Formula & Space group & Case & Method & Result & experiment \\
\hline
In6Se7 & P21/m & - & r2SCAN+rVV10 & formation energy -0.64 eV per atom & - \\
IrSc3O & Cmcm & - & r2SCAN & shear modulus 55 GPa; Young's modulus 146 GPa & - \\
GaAgGeSe4 & I-4 & neutral Ga-site vacancy & r2SCAN+rVV10 & change of the net moment by a vacancy 1 μB & - \\
Mn2Ge3O8 & C2/m & - & r2SCAN+U+rVV10 & magnetic moment 0.00 μB per atom & - \\
Ca3LaCr2Ti2O12 & P1 & - & r2SCAN+U & shear modulus 107 GPa; Young's modulus 269 GPa & - \\
Pt2MnSi & Pnma & (110) surface & r2SCAN & work function 4.89 eV & - \\
witherite (BaCO3) & - & (100) surface & r2SCAN & surface energy 0.47 J/m² & - \\
CaHf3N4 & P63/mmc & (0001) surface & r2SCAN & work function 3.36 eV & - \\
Ga9Mn3Ge & P63/mmc & - & r2SCAN & density 7.04 g/cm³; energy above competing phases 119 meV/atom; cohesive energy 3.03 eV/atom; states at Fermi level 0.40 per eV per atom & - \\
Pb3Zr5Ge & P63/mcm & (10-10) surface & the study of adsorption in HSE06+D4 (starting from r2SCAN's structures) & adsorption energy of H by HSE06+D4 -1.18 eV; adsorption energy of S by HSE06+D4 -3.44 eV; adsorption energy of H less that of S by HSE06+D4 2.26 eV & - \\
V3GeN & Cmcm & spin-paired calculation & r2SCAN & formation energy -0.80 eV per atom & - \\
Ga2SrTe4 & Cccm & - & DD-r2SCANH with spin-orbit coupling & computed band gap 1.05 eV & Ga2SrTe4 (I4/mcm): band gap = 0.93 eV (powder, 295 K, diffuse reflectance) \\